* wurtzite ZnO with 8.33% Be on the cation sublattice, (0001) thin film under -2% biaxial strain, one quasirandom Zn₄₄Be₄O₄₈ supercell: LDA (remark: not checked against measurements) a lattice parameter 3.079 Å, c-axis lattice constant 5.179 Å
* Sr-site-substituted SrTiO₃ in the perovskite structure (4 Ba per 8 f.u.), one quasi-random cell, (111) film at +2% biaxial strain, space group Cc, pseudocubic axes a ≤ b ≤ c: PBEsol (remark: not checked against measurements; for one orientation of the dopants) unit cell parameter a 3.979 Å, unit-cell dimension b 3.985 Å, c lattice parameter 3.985 Å, formula-unit volume 63.17 Å^3, mean interoctahedral B–X–B bond angle 171.4 °, maximum deviation of the cell angles from 90° 1.1 °
* hexagonal wurtzite ZnO with 2.08% anion-site Se doping, supercell of Zn₄₈O₄₇Se, σij = 0 for all components: PBEsol (remark: not checked against measurements) a lattice parameter 3.243 Å, c-axis lattice constant 5.238 Å
* LaAuAl (Pnma), axes b < c < a: r2SCAN unit-cell parameter a 7.738 Å, unit cell dimension b 4.671 Å, c lattice constant 7.688 Å
* rock salt GaN with Mg on 4.17% of the cation sites and Zr on 4.17% of the cation sites, stress-free, one quasi-random Ga44Mg2Zr2N48 cell: PBEsol (remark: not checked against measurements) a lattice parameter 4.246 Å
* Pt₇Cu (Fm3̄m): RPBE unit-cell parameter a 7.9177 Å [experimental value: a = 7.789 Å (diffraction)]
* wurtzite Al₀.₆₇Sc₀.₃₃N with 16.7% Ga on the cation sublattice, (0001) thin film under -2% biaxial strain, one quasirandom Al₂₄Sc₁₆Ga₈N₄₈ supercell: r2SCAN+rVV10 (remark: not checked against measurements) a lattice parameter 3.204 Å, c-axis lattice constant 5.164 Å
* Al₀.₆₇Sc₀.₃₃N with 8.33% cation-site B doping in the layered-hexagonal (h-BN-type) phase, layers held planar, in-plane cell vectors of the wurtzite phase's (0001) plane scaled by +1% biaxial strain, one special quasi-random Al₂₈Sc₁₆B₄N₄₈ cell: r2SCAN+rVV10 (remark: not checked against measurements) a lattice parameter 3.278 Å, c-axis lattice constant 4.548 Å
* perovskite polymorph of SrTiO₃, (110) film at +2% biaxial strain, space group Cc, pseudocubic axes a ≤ b: PBEsol (remark: not checked against measurements) unit cell parameter a 3.909 Å, unit-cell dimension b 3.909 Å, c lattice parameter 3.971 Å, formula-unit volume 60.65 Å^3, mean interoctahedral B–X–B bond angle 169.3 °, maximum deviation of the cell angles from 90° 1.8 °
* (101̄0)-oriented 180° domain wall in Al₀.₈₃₃Zn₀.₀₈₃Hf₀.₀₈₃N with the wurtzite structure, zigzag IDB* wall, 1 random configuration, cell size 216 sites: r2SCAN+rVV10 unit-cell edge a of a single domain 3.160 Å, single-domain lattice constant c 5.011 Å
* Al₀.₆₇Sc₀.₃₃N with 12.5% cation-site La doping in the layered-hexagonal (h-BN-type) phase, layers held planar, zero external stress, random alloy modelled by one Al₂₆Sc₁₆La₆N₄₈ SQS: LDA (remark: not checked against measurements) a lattice parameter 3.567 Å, c-axis lattice constant 4.308 Å
* perovskite polymorph of CdHfO₃, R3c, stress-free, axes apc ≤ bpc ≤ cpc: LDA (remark: this method missed its lab check) unit cell parameter a 3.955 Å, unit-cell dimension b 3.955 Å, c lattice parameter 3.956 Å, formula-unit volume 61.73 Å^3
* AlN with 25% cation-site Sc doping in the layered-hexagonal (h-BN-type) phase, layers held planar, in-plane cell vectors of the wurtzite phase's (0001) plane scaled by -3% biaxial strain, one special quasi-random Al₃₆Sc₁₂N₄₈ cell: LDA (remark: not checked against measurements) a lattice parameter 3.107 Å, c-axis lattice constant 4.538 Å
* polar orthorhombic ZrO₂ with Ce substituting for 12.5% of the cations, (111) thin film under 0% biaxial strain, one quasirandom Zr₂₈Ce₄O₆₄ supercell: LDA (remark: not checked against measurements) a lattice parameter 5.239 Å, cell length b 5.073 Å, c-axis lattice constant 5.097 Å
* AlN (wurtzite), Mg content 16.7% and Hf content 16.7% of cation sites, (0001) thin film under +2% biaxial strain, one quasirandom Al₃₂Mg₈Hf₈N₄₈ supercell: LDA (remark: not checked against measurements) a lattice parameter 3.283 Å, c-axis lattice constant 4.851 Å
* scandium-doped wurtzite AlN (33.3% of cation sites) with dopants only in alternate basal planes, supercell of Al₃₂Sc₁₆N₄₈, σij = 0 for all components: HSE06 a lattice parameter 3.253 Å, c-axis lattice constant 5.066 Å
* Ta₃B₂ (P4/mbm): PBEsol unit-cell parameter a 6.1544 Å, c lattice constant 3.2681 Å [experimental value: a = 6.184 Å (U3Si2 type)]
* GaN (wurtzite), Ca content 4.17% and Nb content 2.08% of cation sites, zero external stress, random alloy modelled by one Ga₄₅Ca₂NbN₄₈ SQS: HSE06 (remark: not checked against measurements) a lattice parameter 3.216 Å, c-axis lattice constant 5.206 Å
* polar orthorhombic (Pca21) ZrO2 with La on 12.5% of the cation sites and compensating vacancies on 3.12% of the O sites, with the dopants clustered on neighbouring sites, stress-free, Zr28La4O62 cell: r2SCAN (remark: not checked against measurements; the polar phase is strongly distorted) a lattice parameter 5.319 Å, cell length b 5.147 Å, c-axis lattice constant 5.197 Å
* wurtzite GaN with 4.17% B on the cation sublattice, (0001) thin film under +2% biaxial strain, one quasirandom Ga₄₆B₂N₄₈ supercell: r2SCAN (remark: not checked against measurements) a lattice parameter 3.221 Å, c-axis lattice constant 5.096 Å
* (Mg, O)-codoped rock-salt GaN with 4.17% of the cations replaced by Mg and 4.17% of the anions by O, zero external stress, random alloy modelled by one Ga₄₆Mg₂N₄₆O₂ SQS: r2SCAN (remark: not checked against measurements) a lattice parameter 4.222 Å
* wurtzite ZnO with Li on 4.17% of the cation sites and B on 4.17% of the cation sites, stress-free, one quasi-random Zn44Li2B2O48 cell: r2SCAN (remark: not checked against measurements) a lattice parameter 3.198 Å, c-axis lattice constant 5.157 Å
* AlN with 8.33% cation-site In doping in the layered-hexagonal (h-BN-type) phase, layers held planar, in-plane cell vectors of the wurtzite phase's (0001) plane scaled by +1% biaxial strain, one special quasi-random Al₄₄In₄N₄₈ cell: PBEsol (remark: not checked against measurements) a lattice parameter 3.178 Å, c-axis lattice constant 4.469 Å
* Mg-doped wurtzite GaN with 18.8% cation substitution and compensating N vacancies on 6.25% of N sites, zero external stress, random alloy modelled by one Ga₃₉Mg₉N₄₅ SQS: PBEsol (remark: not checked against measurements) a lattice parameter 3.241 Å, c-axis lattice constant 5.228 Å
* zinc blende GaN with Zn on 18.8% of the cation sites and compensating vacancies on 6.25% of the N sites, stress-free, one quasi-random Ga39Zn9N45 cell: r2SCAN+rVV10 (remark: not checked against measurements) a lattice parameter 4.533 Å
* Al-substituted polar orthorhombic ZrO₂ with Al on 6.25% of cation sites and 1.56% of the O sites vacant to compensate it, (001) thin film under 0% biaxial strain, one quasirandom Zr₃₀Al₂O₆₃ supercell: LDA (remark: not checked against measurements) a lattice parameter 5.190 Å, cell length b 5.000 Å, c-axis lattice constant 5.018 Å
* wurtzite GaN with 25% La on the cation sublattice, zero external stress, random alloy modelled by one Ga₃₆La₁₂N₄₈ SQS: HSE06 (remark: not checked against measurements) a lattice parameter 3.386 Å, c-axis lattice constant 5.412 Å
* Pca2_1 Hf₀.₅Zr₀.₅O₂:(La,Y) with 6.25% La and 6.25% Y on the cation sublattice and 3.12% charge-compensating V_O on the O sublattice, zero external stress, random alloy modelled by one Hf₁₄Zr₁₄La₂Y₂O₆₂ SQS: r2SCAN+rVV10 (remark: not checked against measurements) a lattice parameter 5.273 Å, cell length b 5.097 Å, c-axis lattice constant 5.149 Å
* Li₂PdIn (F4̄3m): r2SCAN unit-cell parameter a 6.357 Å
* GaN (wurtzite), Li content 4.17% and Nb content 4.17% of cation sites, zero external stress, random alloy modelled by one Ga₄₄Li₂Nb₂N₄₈ SQS: r2SCAN (remark: not checked against measurements) a lattice parameter 3.200 Å, c-axis lattice constant 5.189 Å
* B3 (zinc blende) Al₀.₇₅Sc₀.₂₅N containing 18.8 at.% substitutional Zn (cation-site basis) and 6.25% compensating V_N (N-site basis), zero external stress, random alloy modelled by one Al₂₇Sc₁₂Zn₉N₄₅ SQS: PBEsol (remark: not checked against measurements) a lattice parameter 4.540 Å
* GaN (wurtzite), Mg content 4.17% and Ti content 4.17% of cation sites, zero external stress, random alloy modelled by one Ga₄₄Mg₂Ti₂N₄₈ SQS: PBEsol (remark: not checked against measurements) a lattice parameter 3.194 Å, c-axis lattice constant 5.187 Å